Crystal  Space group  Method  Remark  Volume [Å³ per atom]  experiment
SrTl₂P₂  C2/m, No. 12  PET-OMAD-S (machine-learned potential)  -  27.2  -
MgTl₂SiTeSe₃  Cm, No. 8  PET-OMat-S (machine-learned potential)  -  30.1  -
La₆AgAu₃  Amm2, No. 38  DFT (r2SCAN)  -  29.0  -
K6O2Se  P-31m  DFT (r2SCAN)  -  32.0  -
Ag₂CdGeS₂Se₂  Fmm2, No. 42  DFT (r2SCAN)  -  24.7  -
K₂Al₂SeSTe₂  C2, No. 5  hybrid DFT (HSE06)  -  32.0  -
Cs4Cu3AgO4  Fmm2  DFT (PBEsol)  -  24.3  -
Ag₂HgSI₂  Cmc2₁, No. 36  DFT (PBEsol)  -  30.2  volume = 30.60 Å³/atom (diffraction)
CoTeO₃  Pnma, No. 62  DFT (PBEsol)  not the ground state  11.5  -
Sr2IrAuIn4  Amm2  PET-OMat-S (machine-learned potential)  -  25.6  -
Cd₂HgSSe₂  I-4m2, No. 119  DFT (r2SCAN)  -  28.0  -
Sc₃Ru₂Ir  P-3m1, No. 164  PET-OMat-S (machine-learned potential)  -  16.6  -
AuAlSeS  Cm  DFT (LDA)  -  20.3  -
Ag₅Al₂  R-3m, No. 166  DFT (PBEsol)  -  16.4  -
K₅H₃F₂  C2/m, No. 12  PBEsol+D3  -  20.0  -
Cu₂ZnIn₂S₅  Cm, No. 8  DFT (r2SCAN)  -  20.9  -